Simulation summary

PBE gives tetragonal germanium dioxide (+0.5% biaxial strain parallel to (001)) (remark: doubtful) a static dielectric constant κ of 15.8. When unstrained GeO2 (P42/mnm) is measured, the static permittivity is 14.5 (single crystal, in the basal plane, infrared reflectance).